Computed values

DFT-r2SCAN gives LiTiO2 [P-4m2] a largest atomic magnetic moment of 0.50 μ_B, a magnetic polarization J of 0.08 T, an absolute spin polarisation at the Fermi level of 78 % and an energy by which FM order is favored over the best competing order of -32 meV per magnetic atom. r2SCAN+rVV10 gives a (001) slab of Pd<sub>2</sub>P<sub>3</sub>S [P2<sub>1</sub>, #4] a surface energy σ of 0.82 J/m². DFT-r2SCAN predicts that ZnGa<sub>2</sub>GeAs<sub>4</sub> [I-42m, #121] has a volume of 22.7 Å3/atom. PBEsol, at 300 K with vibrations gives Ca3(BO3)2 [R-3c] an atomic volume at room temperature with phonon contributions (PBEsol) of 11.56 Å3/atom. In the lab, it shows a volume of 11.60 Å³/atom (diffraction).